Computed values

formula	symmetry	system	theory	volume [Å³ per atom]	experimental value
CsNiCl3-type cesium cadmium bromide	-	uniaxial strain ∥ [11-20]: +1%	PET-OMAD-S (machine-learned potential)	33.8	unstrained CsCdBr3 (P63mc): volume = 34.87 Å³/atom (293 K, diffraction)
Mn3BPO7	Cm	-	PBE+U	12.4	-